DFT results

PBEsol run on CdInAlO4 (R3m), under uniaxial strain of -2% in the [11-20] direction finished: computed smallest direct gap = 1.041 eV
SCAN run on rhombohedral germanium(II) telluride, under uniaxial strain of +0.5% in the [11-20] direction finished: volume = 26.5 Å³ per atom [experiment: unstrained GeTe (Fm-3m): volume 26.81 Å³/atom (diffraction)]